compound	space group	system	functional	remark	result	observed
zirconium pentatelluride (ZrTe$_5$)	-	2D slab, ε$_{biax}$ = +2.25% in plane	MACE-MPA-0 (machine-learned potential)	-	strain-induced change in total energy 10.42 meV per atom; avg. in-plane σ$_{2D}$ (tension > 0) 1.508 N/m	-
monoclinic intermetallic CoAgCu$_2$	C2/m, No. 12	-	DFT (PBE)	-	shortest Co–X distance (X in the first shell) 2.579 Å; distance from Co to its farthest first-shell neighbor 2.710 Å	-
TaNbC2	C2/m	C2/m order	DFT (PBEsol)	-	compression modulus 333 GPa	-
orthorhombic lead aluminum hafnium oxide PbAl$_2$HfO$_6$	Imm2, No. 44	-	r2SCAN meta-GGA	doubtful: it includes the strain energy of another functional's geometry	ΔE$_f$ -2.9 eV/atom	-
K2TaBiO6	P4/mmm	-	HSE03	-	computed VBM–CBM gap 0.0 eV	-
tetragonal lead hafnium oxide (PbHfO$_3$)	P4mm, No. 99	-	DFT (PBEsol)	-	atomic volume 14 Å^3/atom	PbHfO3 (Pbam): volume 14.10 Å³/atom (100 K, diffraction)
trigonal manganese tin nitride MnSnN$_2$	P3m1, No. 156	(0001)-plane biaxial strain: +1.5%	DFT-LDA	-	DOS within ~0.2 eV of E$_F$ 0.491 states/eV per atom; near-E$_F$ spin polarization -16.70 %; maximum local spin moment 2.266 μ_B	-
cubic lanthanum manganese oxide La$_2$Mn$_2$O$_7$	Fd$\bar{3}$m, No. 227	in the Y$_2$Mn$_2$O$_7$ lattice	DFT (PBEsol)	-	maximum local spin moment 2.347 μ_B; Poisson's ratio (Hill) 0.346; polycrystalline P-wave velocity 7.804 km s⁻¹; polycrystalline shear wave velocity 3.790 km s⁻¹; θ$_D$ from the mean sound velocity 572.5 K	-
PbCuSe2	P4/mmm	-	DFT (PBE)	-	atomic volume 24 Å^3/atom	-
CdZnCl4	-	sheet	HSE06 hybrid DFT	-	electron affinity 3.3 eV	-
cubic Ba$_2$ZnTeO$_6$	Fm$\bar{3}$m, No. 225	-	DFT (PBEsol)	-	atomic volume 13 Å^3/atom	-
MgHg3Te4	Pm	-	DFT (PBEsol)	-	ΔE$_f$ -0.3 eV/atom	-
rhombohedral bismuth iron oxide	R3c, No. 161	(0001)-plane biaxial strain: +1.2%	mBJ	-	maximum local spin moment 3.998 μ_B	unstrained BiFeO3 (rhombohedrally distorted perovskite, R3c): ordered moment 4.11 μB (single crystal, for Fe)
trigonal potassium silver bromide KAgBr$_2$	P$\bar{3}$m1, No. 164	-	DFT (PBE)	-	computed VBM–CBM gap 2.3 eV	-
hexagonal boron nitride	-	+0.8% axial strain in the [1$\bar{1}$00] direction	HSE06@PBE	-	computed direct gap E$_g$,dir 4.781 eV	BN (hexagonal layered, P63/mmc): smallest direct gap 6.36 eV (film, 300 K, photocurrent excitation spectroscopy)
rhombohedral lithium niobium bismuth oxide Li$_2$NbBiO$_6$	R3, No. 146	-	DFT (PBE)	doubtful	directionally averaged hole effective mass (harmonic mean) 2.116 m₀	-
tetragonal hafnium tantalum niobium silicide HfTaNbSi$_3$	I4mm, No. 107	-	SCAN	doubtful: it includes the strain energy of another functional's geometry	ΔE$_f$ -0.2 eV/atom	-
tetragonal Zr$_4$CAs$_4$	I4/mmm, No. 139	-	DFT (PBEsol)	-	unit-cell edge length a 4.634 Å; c lattice constant 21.52 Å; theoretical density 4.863 g/cm3; average nearest-neighbor distance 2.501 Å; shortest As–X distance (X in the first shell) 2.587 Å; distance from As to its farthest first-shell neighbor 2.828 Å	-
tetragonal hafnium titanium copper germanide HfTiCu$_2$Ge$_2$	I4mm, No. 107	-	DFT (PBEsol)	-	atomic volume 15 Å^3/atom	-
monoclinic magnesium cadmium zinc oxide MgCd$_2$ZnO$_4$	Pm, No. 6	+3% axial strain in the [001] direction	rSCAN	-	computed direct gap E$_g$,dir 0.976 eV	-
cubic intermetallic MnZn	Pm$\bar{3}$m, No. 221	-	DFT (PBE)	-	atomic volume 13 Å^3/atom	volume 14.47 Å³/atom (diffraction)
tetragonal SnGe$_2$Te$_3$	I4/mmm, No. 139	-	PET-MAD-S 1.6 (machine-learned potential)	-	ΔE$_f$ -0.1 eV/atom	-
tetragonal gallium aluminum antimonide GaAl$_2$Sb$_3$	I$\bar{4}$m2, No. 119	-1% axial strain in the [001] direction	DFT (PBEsol)	without LO-TO splitting	highest phonon wavenumber at q = 0 (without LO–TO splitting) 333 cm^-1	-
Na2H2SbBr	Pm	-	DFT (PBE)	-	atomic volume 23 Å^3/atom	-
tetragonal strontium tin oxide	I4/mcm, No. 140	under 2.5 GPa pressure	PET-MAD-S 1.6 (machine-learned potential)	-	atomic volume 13 Å^3/atom	SrSnO3 (Pnma) at ambient pressure: volume 13.07 Å³/atom (diffraction)
rhombohedral Mg$_2$TiGeO$_6$	R3, No. 146	(0001)-plane biaxial strain: -2%	DFT-LDA	-	strain-induced change in total energy 11.35 meV per atom; average in-plane stress (tensile positive) -9.179 GPa	-
L10 TiGa	-	(001)-plane biaxial strain: -1.2%	PET-MAD-S 1.6 (machine-learned potential)	-	softest optical mode frequency at q = 0 (negative if unstable) 199.0 cm^-1	-
ilmenite zinc tin trioxide	-	(0001)-plane biaxial strain: +2%	PET-OMat-S (machine-learned potential)	without LO-TO splitting	highest phonon wavenumber at q = 0 (without LO–TO splitting) 562 cm^-1	-
Sc2InN3	P-3m1	+3.6% shear strain between [0001] and [1-100]	GLLB-SC	-	electron effective mass 0.48 m₀	-
VReS3Se	P3m1	using the SnReS3Se cell parameters	PBE+D3(BJ)	-	DOS within ~0.4 eV of E$_F$ 0.546 states/eV per atom; near-E$_F$ spin polarization -13.38 %; maximum local spin moment 0.727 μ_B	-
Ba2SnTiO6	Amm2	+1% biaxial strain in the (001) plane	rigid-ion Morse (force field)	doubtful	atomic volume 14 Å^3/atom	-
tetragonal cadmium scandium telluride CdSc$_2$Te$_4$	I$\bar{4}$, No. 82	-4.5% axial strain in the [001] direction	HSEsol	-	computed VBM–CBM gap 2.2 eV	-